DFT results

When bulk CsCl (Pm-3m) is measured, the band gap is 8.3 eV. rocksalt CsCl(110) surface (d_slab = 14.6 Å) was studied in DFT-HSE06, where its computed band gap equals 5.4 eV.